First-principles data

Q: What does PBEsol+SOC give for tetragonal BaMn2Sb2 in I4/mmm (+2% strain applied along the [100] axis) (remark: not the ground state)?
A: The density of states within about 0.2 eV of the Fermi energy is 0.873 states/eV per atom, the largest on-site spin moment is 3.396 μB and the largest single-atom μ_orb (magnitude) is 0.051 μB.
When unstrained BaMn2Sb2 (tetragonal ThCr2Si2-type, I4/mmm) is measured, the ordered moment is 3.83 μB (single crystal, for Mn, 6 K, single-crystal neutron diffraction).

Task: estimate the HSE06 hybrid DFT result for NiAs-type TiAs (pressurized to 8 GPa).
Answer: density of states within about 0.2 eV of the Fermi energy 0.575 states/eV per atom and mean magnitude of the group velocity on the Fermi surface 3.392 10⁵ m/s

Task: estimate the DFT (PBEsol) result for monoclinic Ag2Te2S in C2/m.
Answer: density of states within about 0.2 eV of the Fermi energy 0.446 states/eV per atom, GH 8.49 GPa, Young's modulus (Voigt–Reuss–Hill average) 24.25 GPa, Poisson's ratio (Hill) 0.428, polycrystalline P-wave velocity 3.243 km s⁻¹ and isotropic aggregate VS 1.152 km s⁻¹

Q: What does r2SCAN+SOC give for tetragonal MgYZn2Ga in I-4m2?
A: The density of states within about 0.2 eV of the Fermi energy is 0.393 states/eV per atom.

Q: What does DFT-LDA give for cubic W in Pm-3n (-0.5% strain applied along the [110] axis)?
A: The density of states within about 0.2 eV of the Fermi energy is 0.318 states/eV per atom.

Task: estimate the WC result for cubic Dy2CuAu in Fm-3m ([110], [001] shear strain component = +1.5%).
Answer: density of states within about 0.2 eV of the Fermi energy 8.233 states/eV per atom, mean magnitude of the group velocity on the Fermi surface 0.403 10⁵ m/s, spin polarization P close to the Fermi level -93.59 % and largest on-site spin moment 4.700 μB

Q: What does DFT-LDA give for rhombohedral BaAgAl2 in R-3m?
A: The density of states within about 0.2 eV of the Fermi energy is 0.818 states/eV per atom and the mean magnitude of the group velocity on the Fermi surface is 4.107 10⁵ m/s.

Task: estimate the HSE06 hybrid DFT result for orthorhombic La2YNi2 in Cmmm.
Answer: density of states within about 0.2 eV of the Fermi energy 0.541 states/eV per atom

Q: What does HSE06 hybrid DFT give for monoclinic Y2Fe2CSi2 in C2/m?
A: The density of states within about 0.2 eV of the Fermi energy is 0.271 states/eV per atom.

Task: estimate the r2SCAN-L result for trigonal InB3N2As2 in P3m1.
Answer: density of states within about 0.2 eV of the Fermi energy 0.064 states/eV per atom

Task: estimate the HSEsol result for orthorhombic Ti2CN in Pnnm.
Answer: density of states within about 0.2 eV of the Fermi energy 0.250 states/eV per atom

Task: estimate the HSEsol result for rock-salt ZrN in Fm-3m.
Answer: density of states within about 0.2 eV of the Fermi energy 0.287 states/eV per atom and mean magnitude of the group velocity on the Fermi surface 11.78 10⁵ m/s

Q: What does mBEEF give for monoclinic Cu5Sn in C2?
A: The density of states within about 0.2 eV of the Fermi energy is 0.279 states/eV per atom.

Task: estimate the DFT (PBEsol) result for Mo2GaC MAX phase ((0001) plane strained biaxially by -1%).
Answer: density of states within about 0.2 eV of the Fermi energy 0.537 states/eV per atom, strain energy per atom 1.804 meV/atom and ⟨σ∥⟩ (tension positive) -2.404 GPa

Q: What does DFT (PBEsol) give for MgNiCu in Imma?
A: The density of states within about 0.2 eV of the Fermi energy is 0.565 states/eV per atom, the GH is 55.35 GPa, the Young's modulus (Voigt–Reuss–Hill average) is 144.2 GPa, the ħω_p (directional average) is 5.124 eV, the orientationally averaged ρλ figure of merit is 9.597 10⁻¹⁶ Ω m² and the Poisson's ratio (Hill) is 0.303.

Task: estimate the r2SCAN meta-GGA result for tetragonal Pd2Cu2InSn in I4mm (+1.6% biaxial (110) strain at constant perpendicular cell length).
Answer: density of states within about 0.2 eV of the Fermi energy 0.381 states/eV per atom, strain energy per atom 6.932 meV/atom and ⟨σ∥⟩ (tension positive) 3.973 GPa

Task: estimate the r2SCAN meta-GGA result for tetragonal Na2WOCl5 in I4mm.
Answer: density of states within about 0.2 eV of the Fermi energy 0.401 states/eV per atom

Q: What does WC give for tetragonal Ti2CoH2 in I4/mmm?
A: The density of states within about 0.2 eV of the Fermi energy is 0.639 states/eV per atom, the spin polarization P close to the Fermi level is 38.73 % and the largest on-site spin moment is 0.882 μB.

Task: estimate the LDA (VWN) result for orthorhombic HfZrCoNi in Amm2.
Answer: density of states within about 0.2 eV of the Fermi energy 0.810 states/eV per atom and mean magnitude of the group velocity on the Fermi surface 3.004 10⁵ m/s

Q: What does r2SCAN meta-GGA give for tetragonal Zr5Ru3 in P4/mmm (-0.75% strain applied along the [110] axis)?
A: The density of states within about 0.2 eV of the Fermi energy is 0.649 states/eV per atom, the strain energy per atom is 0.501 meV/atom and the σ (uniaxial, tension positive) is -1.182 GPa.

Task: estimate the optB86b-vdW result for tetragonal PtAlSi in P4/nmm.
Answer: density of states within about 0.2 eV of the Fermi energy 0.381 states/eV per atom

Q: What does DFT (PBEsol) give for tetragonal Hf3TiRh2 in P4mm ((001) plane strained biaxially by -0.75%)?
A: The density of states within about 0.2 eV of the Fermi energy is 0.675 states/eV per atom, the strain energy per atom is 1.365 meV/atom and the ⟨σ∥⟩ (tension positive) is -1.614 GPa.

Task: estimate the DFT (PBEsol) result for monoclinic Sr2ZnCd3Sn2Si2 in C2.
Answer: density of states within about 0.2 eV of the Fermi energy 0.286 states/eV per atom

Task: estimate the SCAN result for tetragonal Zn3BeN2O in P4/mmm.
Answer: density of states within about 0.2 eV of the Fermi energy 0.045 states/eV per atom